Calculations on H2 La2 S1 Se1 (P-3m1, #164) with GGA-PBEsol yield an atomic volume of 18.1 Å3/atom.
Calculations on Mo$_{2}$Si (molybdenum silicide) (I4/mmm, #139) with TPSS yield an atomic volume of 14.4 Å3/atom.
Calculations on platinum (Pt) (Fm-3m, #225) (under biaxial strain of -0.5% in the (110) plane) with SOGGA yield an atomic volume of 14.8 Å3/atom. Experimentally, unstrained Pt (Fm-3m) has a volume of 15.08 Å³/atom (diffraction).
Calculations on MgZn2S2Te (P3m1) with r²SCAN yield an atomic volume of 23.5 Å3/atom.
Calculations on Ge2 La1 Pd1 Si1 (I4mm, #107) (under biaxial strain of +2% in the (100) plane) with r²SCAN yield an atomic volume of 19.9 Å3/atom.
Calculations on ordered Mg$_{0.5}$Cd$_{0.5}$S (P-4m2, #115) (under biaxial strain of -3.6% in the (001) plane) with PBEsol+D3(BJ) yield an atomic volume of 22.8 Å3/atom.
Calculations on As2 Cu1 Se2 Tl3 (P-4m2, #115) with r²SCAN yield an atomic volume of 28.2 Å3/atom.
Calculations on Y$_{2}$Sc$_{2}$AlN$_{5}$ (yttrium scandium aluminum nitride) (R3m, #160) with GGA-PBEsol yield an atomic volume of 11.8 Å3/atom.
Calculations on Pt2Cu3 (C2/m) with GGA-PBEsol yield an atomic volume of 13.0 Å3/atom.
With Stillinger-Weber (force field), we obtain for S1 Se1 Te4 Zn6 (I222, #23) (under biaxial strain of -2.4% in the (010) plane) (remark: doubtful: it relaxed to a cell whose proportions differ from the given one's by over 8%) an atomic volume of 24.2 Å3/atom.
With SG4, we obtain for Sr$_{4}$SnTe$_{5}$ (strontium tin telluride) (I4/mmm, #139) (-0.75% axial strain in the [001] direction) an atomic volume of 34.9 Å3/atom.
Calculations on MgFeF$_{6}$ (magnesium iron fluoride) (R-3, #148) (under biaxial strain of +0.8% in the (0001) plane) with GGA-PBEsol (remark: doubtful: two programs disagree under PBEsol) yield an atomic volume of 12.8 Å3/atom.
Calculations on ordered Sc$_{0.5}$Ga$_{0.5}$N (P2/m, #10) with PET-OMAD-S (machine-learned potential) yield an atomic volume of 10.3 Å3/atom.
With GGA-PBEsol, we obtain for SnTiGe2Te2 (P4mm) (+1.2% uniaxial strain along [001]) an atomic volume of 22.0 Å3/atom.
Calculations on Cd3Hg2Zn3S8 (P3m1) (-1% biaxial strain in the (0001) plane) with Stillinger-Weber (force field) yield an atomic volume of 22.6 Å3/atom.
Calculations on Ca2SiGeO6 (Pmc21) with GGA-PBEsol yield an atomic volume of 12.8 Å3/atom.
With r²SCAN, we obtain for AuAlS$_{2}$ (gold aluminum sulfide) (P4$_{2}$/m, #84) an atomic volume of 26.8 Å3/atom.
Calculations on ordered Sn$_{0.5}$Ge$_{0.5}$Se$_{2}$ (Cmmm, #65) with vdW-DF3-opt2 yield an atomic volume of 25.8 Å3/atom.
With HSEsol, we obtain for Re₂NbZr (P4/mmm, #123) an atomic volume of 16.5 Å3/atom.
Calculations on ordered Mg$_{0.25}$Hg$_{0.5}$Zn$_{0.25}$Se (R3m, #160) (+0.8% axial strain in the [0001] direction) with HISS+SOC yield an atomic volume of 26.5 Å3/atom.
Calculations on Pd$_{3}$PtAg$_{2}$S$_{6}$ (palladium platinum silver sulfide) (P-3m1, #164) with r2SCAN+SOC yield an atomic volume of 18.6 Å3/atom.
With WC, we obtain for BaZn$_{2}$O$_{3}$ (barium zinc oxide) (Immm, #71) an atomic volume of 13.2 Å3/atom.
With MACE-MPA-0 (machine-learned potential), we obtain for the Ba-Zn-Ga compound BaZnGa (P4/nmm, #129) an atomic volume of 28.5 Å3/atom.
Calculations on ZnMoN$_{2}$ (zinc molybdenum nitride) (P6$_{3}$/mmc, #194) (under biaxial strain of -0.5% in the (0001) plane) with r²SCAN yield an atomic volume of 9.7 Å3/atom.